[revPBE] BaPbZr2O6 (space group P4/mmm), -4.5% uniaxial strain along [110], other dimensions held: electron effective mass = 0.49 m_e
[PBE] GaAlO3 (space group Cm), +1% uniaxial strain along [010]: volume = 10 Å³/atom
[PBE] Ti (space group Im-3m) (remark: doubtful: the cell is unstable against strain in DFT): elastic constant C11 = 93.19 GPa, elastic constant C12 = 113.7 GPa, elastic constant C44 = 41.79 GPa
[MACE-MPA-0 (machine-learned potential)] PtPdSi2 (space group Cc), +3% biaxial strain in the (010) plane, other dimensions held: energy relative to the unstrained cell = 26.16 meV/atom, mean in-plane stress, positive in tension = 8.608 GPa
[PBEsol] Ag3ClBr2 (space group P-6m2): mean distance to the nearest neighbour = 2.793 Å, lattice constant a = 3.989 Å, lattice constant c = 9.725 Å, mean distance from the Ag site to its 6 nearest neighbours = 2.818 Å
[AM05] pyrite cobalt disulfide: density of states within about 0.4 eV of the Fermi level = 0.575 states/eV per atom, spin polarisation near the Fermi level = 26.42 %, largest spin moment on one atom = 0.898 μB [expt.: ordered moment 0.85 μB (for Co, neutron diffraction)]
[SevenNet-0 (machine-learned potential)] Sc3InN4 (space group C2/c): volume = 12 Å³/atom
[rigid-ion Morse (force field)] ZrTiO4 (zirconium titanate) (space group Cmmm), +2.4% biaxial strain in the (001) plane: energy relative to the unstrained cell = 18.48 meV/atom, mean in-plane stress, positive in tension = 10.26 GPa